Calculated properties

At the PET-OMat-S (machine-learned potential) level, AlW₇ (P4/mmm) shows an incompressibility of 262 GPa. At the MS0 level, W₃VSe₈ (P-6m2) ((10-10) plane strained biaxially by -1.6%) shows a net magnetization of 0.08 μB per atom. At the PET-MAD-S 1.6+D3(BJ) (machine-learned potential) level, YAuSnS₃ (Cmcm) ((001) plane strained biaxially by +0.75%) shows an energy difference ΔE with respect to the unstrained lattice of 0.784 meV atom⁻¹ and a mean in-plane stress (negative in compression) of 0.681 GPa. At the HISS level, ZrIrSi (Pnma) shows a calculated E_gap of 0.00 eV. Experimentally, it has a band gap of 0 eV (C37 (Co2Si type), a metal, no gap). At the DFT (r2SCAN) level, RuCo₄NiTi₂ (R-3m) (remark: doubtful) shows a net magnetization of 0.86 μB per atom. According to HISS+SOC, C₄H₄GaI₃N₂ (P-1) ((010) plane strained biaxially by -1.2%) has a calculated direct gap Eg,dir of 3.558 eV. At the DFT (r2SCAN) level, trigonal BaSi2 (P-3m1) (-0.8% uniaxial strain along [11-20]) shows a cell length a of 4.054 Å, a unit-cell edge length c of 5.386 Å, a density ρ of 4.215 g/cc, an average distance from each atom to its closest neighbor of 2.724 Å, a distance from silicon to the closest atom in its first coordination shell of 2.430 Å and a d_max from Si to its first coordination shell of 2.439 Å. Experimentally, BaSi2 (high-pressure form, EuGe2 type, P-3m1) has a density of 4.26 g/cm³. Experimentally, unstrained BaSi2 (P-3m1) has a = 4.061, c = 5.293 Å (polycrystal, powder XRD). According to rev-vdW-DF2, Cu₃BiO₄ (P6₃/mmc) has a ΔHf of -0.64 eV atom⁻¹.